{"formula": "MgS2", "sg": "R-3m", "case": "started as R-3m", "xc": "PBE0", "theoretical VBM–CBM gap [eV]": 2.75}
{"formula": "B1 aluminum nitride", "xc": "DFT-PBEsol", "V/N [Å³/atom]": 8.3, "expt.": "AlN (P63mc): volume = 10.43 Å³/atom (diffraction)"}
{"formula": "tetragonal ZnSc2GeO6", "sg": "I4/m", "case": "fixed ZnGa2GeO6 cell", "xc": "DFT-PBEsol", "mh* (harmonic average over directions) [mₑ]": 1.174}
{"formula": "L12 TaRh3", "xc": "WC", "DOS near EF (about ±0.2 eV) [states/eV per atom]": 0.555, "avg. Fermi velocity vF [10⁵ m/s]": 5.120}